Calculated properties

- ZrTi3Ge2 (Fmm2): BLYP volume 18.1 Å³ per atom
- PdNi₃(101̄0) surface (R3̄m), 5.2 Å film: PET-OMat-S (machine-learned potential) surface energy 1.92 J/m²
- Sc3SiN (P4/mbm): PET-OMAD-S (machine-learned potential) lowest optical phonon at the zone centre (negative if imaginary) 126.2 cm⁻¹
- TiNi₂Al₅(1 0 0) surface (I4/mmm), 3.9 Å film: LDA density of states within about 0.2 eV of the Fermi level 0.836 states/eV per atom
- C15 TiCo₂, Rh at the Ti position (Rh_Ti), 1 in 8: r²SCAN+SOC (remark: doubtful: the average over energy may be far from the value at the Fermi level itself, and can even change the other way) density of states within about 0.4 eV of the Fermi level 1.328 states/eV per atom
- CaIn₂S₄ (I422): HSE06 volume 24.7 Å³ per atom; vs lab value: CaIn2S4 (Fd-3m): volume 22.33 Å³/atom (diffraction)
- ordered Ga₀.₄Al₀.₆N (I4̄m2), Pb at the Al position (Pb_Al) (site 1 of 2), 1 in 15: PET-OMat-S (machine-learned potential) substitution energy 5.68 eV
- TiRhPtAu (I-4m2), (100) surface, 11.9 Å film: HSE06 (remark: doubtful: it includes the strain energy of another functional's geometry) surface energy 2.12 J/m²